At the rSCAN level, PdCoGe2 [Pmn21] (under uniaxial strain of +1.5% in the [100] direction) shows a mean atomic volume of 14 Å³ per atom.
At the PBEsol level, ordered Nb0.5Ta0.5Mo [Fm-3m] (biaxial ε_∥ = -1%, (001) plane) shows a mean atomic volume of 16 Å³ per atom.
At the PBE level, Mg4PdZn [C2/m] shows a mean atomic volume of 19 Å³ per atom.
According to PBEsol, ordered Sn0.5Si0.5O2 [C2221] (biaxial ε_∥ = -1%, (001) plane) has a mean atomic volume of 16 Å³ per atom.
At the r2SCAN level, ordered Sn1.5Ge1.5As4 [R3] shows a mean atomic volume of 25 Å³ per atom.
At the PBE level, NbVN [P3m1] shows a mean atomic volume of 12 Å³ per atom.
At the PET-OMat-S (machine-learned potential) level, ordered PbHf0.5Zr0.5O3 [I4mm] (biaxial ε_∥ = +2%, (110) plane) shows a mean atomic volume of 15 Å³ per atom.
At the PET-OMAD-S (machine-learned potential) level, HgCd2S3 [P3m1] (biaxial ε_∥ = +2%, (0001) plane) shows a mean atomic volume of 25 Å³ per atom.
At the PBEsol level, BiGaAu2Nd2 [P-6m2] shows a mean atomic volume of 24 Å³ per atom.
When RuNb (Pm-3m) is measured, the volume is 16.14 Å³/atom (diffraction). According to PET-MAD-S 1.6 (machine-learned potential), B2 RuNb [Pm-3m] has a mean atomic volume of 16 Å³ per atom.
According to r2SCAN, Y2InGaO6 [P-6m2] (-1% uniaxial strain along [11-20]) has a mean atomic volume of 13 Å³ per atom.
At the MACE-MPA-0 (machine-learned potential) level, AgCo3Nb2 [R-3m] shows a mean atomic volume of 14 Å³ per atom.
According to revPBE, RuCu [P4/mmm] has a mean atomic volume of 13 Å³ per atom.
At the PBEsol level, ordered Mg0.5Cd1.5CuO3 [P3m1] (biaxial ε_∥ = +0.8%, (0001) plane) shows a mean atomic volume of 14 Å³ per atom.
At the PBEsol level, TiTaGe2 [Pmm2] (-2% biaxial strain in the (100) plane) shows a mean atomic volume of 16 Å³ per atom.
At the PBEsol level, VSnS4 [Cmmm] (at 1.5 GPa) shows a mean atomic volume of 20 Å³ per atom.
According to GFN1-xTB (tight binding), AlB7P8 [P-6m2] (pressurized to 3 GPa) has a mean atomic volume of 15 Å³ per atom.
According to PBE, GaSb [R-3m] (remark: doubtful: the k-mesh, or the interpolation on it, may be too coarse) has a mean atomic volume of 24 Å³ per atom.
When unstrained Li2SiO3 (Cmc21) is measured, the volume is 9.83 Å³/atom (298 K, diffraction). According to rev-vdW-DF2, lithium metasilicate (Li2SiO3) [Cmc21] (biaxial ε_∥ = -2.4%, (001) plane) has a mean atomic volume of 10 Å³ per atom.
According to SevenNet-l3i5 (machine-learned potential), ordered Hg0.5Zn0.5Te [P3m1] has a mean atomic volume of 33 Å³ per atom.
At the PBE level, MoTiBa2O6 [P4/mmm] (under uniaxial strain of -3.6% in the [110] direction) shows a mean atomic volume of 13 Å³ per atom.
At the RPBE level, ordered InP0.75As0.25 [R-3m] shows a mean atomic volume of 23 Å³ per atom.
When MoO2 (P42/mnm) is measured, the volume is 11.02 Å³/atom (diffraction). At the MACE-MPA-0 (machine-learned potential) level, rutile molybdenum dioxide shows a mean atomic volume of 12 Å³ per atom.
At the PET-MAD-S 1.6+D3(BJ) (machine-learned potential) level, ordered CsCaCl1.5Br1.5 [Pmm2] shows a mean atomic volume of 34 Å³ per atom.